Task: estimate the HSEsol result for β-TeO₃ (at 2 GPa).
Answer: calculated electronic band gap 2.97 eV
Experimentally, TeO3 (R-3c) at ambient pressure has a band gap of 3.1 eV (reanalysis of a published diffuse reflectance spectrum).

Task: estimate the r²SCAN result for Ca₂BeSbBi (space group Cmc2₁, no. 36).
Answer: average electron effective mass 0.38 m_e